Compound  Symmetry  System  lab value  Functional  Remark  CBM effective mass [mₑ]
GaInP2  P-42_1m  periodic 2/2 multilayer  GaInP2 (alloy, F-43m): electron mass = 0.092 m_e (film, optically detected cyclotron resonance)  mBJ  -  0.37
InSc3Se6  R3  -  -  MGGAC  -  0.77
Sc2SeSF2  P21/m  4 + 4 superlattice  -  HISS+SOC  -  0.44
Hg2Cd2Mg2S4TeSe  Cm  periodic 1/1 multilayer  -  DFT (r2SCAN)  -  0.14
TaLiO2  P6_3/mmc  -  -  TPSS  doubtful  1.41
Ga2AsP  Pca21  2 + 2 superlattice  -  HSE03  -  0.17
NbBiO4  Cmc2_1  -  -  DFT (r2SCAN)  -  0.90
MgSe  P42/mnm  -  -  DFT (PBEsol)  -  0.20
CaSrO2  P-3m1  periodic 3/3 multilayer  -  MVS  -  0.59
MgZnSbN3  Cm  1 + 1 superlattice  -  hybrid DFT (HSE06)  -  0.18
Cs2Pb2AsP  R3m  2 + 2 superlattice  -  DFT (PBEsol)  -  0.48
AgCuC4N6  Amm2  periodic 2/2 multilayer  -  r2SCAN+D3(BJ)  -  0.39
InVO4  Cmcm  -  -  LAK  doubtful  2.33
SnSiO4  Cmmm  -  -  DFT (PBEsol)  -  0.27
ZnSiAsP  P-4  periodic 2/2 multilayer  -  DFT (PBEsol)  -  0.40
Ga4TeSeS2  P3m1  2 + 2 superlattice  -  GLLB-SC  -  0.21
MgYCuAsP  P3m1  1 + 1 superlattice  -  mBJ  -  0.61
ZrGeO4  Cmmm  -  -  mBJ  -  0.51
Sn4Ca2Se3S3  P2/c  periodic 2/2 multilayer  -  HLE17  -  0.28
Mg2PN3  Cmc2_1  -  -  hybrid DFT (HSE06)  -  0.40
NbIrSi  F-43m  -  -  MS2  -  0.22
KCsCAs2  C2/m  periodic 4/4 multilayer  -  DFT (PBEsol)  doubtful  1.05
CsKRbAu3As2  R-3m  2 + 2 superlattice  -  OFR2  doubtful  0.34
BiK2SbS2Te2  P2_1/m  periodic 2/2 multilayer  -  hybrid DFT (HSE06)  -  0.20
wurtzite-derived Mg2SbN3  Cmc21  -  -  revTPSS  -  0.19
InHSe  P-1  -  -  DFT (LDA)  -  0.21
Cu2C2N2SeS  Pc  periodic 2/2 multilayer  -  hybrid DFT (HSE06)  -  0.49
Ba2Sr2SbBiO  Cm  periodic 2/2 multilayer  -  vdW-DF-cx  -  0.25
Sc2AlGaN4  Pm  3 + 3 superlattice  -  DFT (PBEsol)  -  0.34
CaBaSTe  P2_1/m  -  -  DFT (r2SCAN)  doubtful  0.41
SrY2Se2S2  P2/m  1 + 1 superlattice  -  vdW-DF3-opt2  doubtful  0.43
BiCsTe2  R3m  -  -  hybrid DFT (HSE06)  -  0.16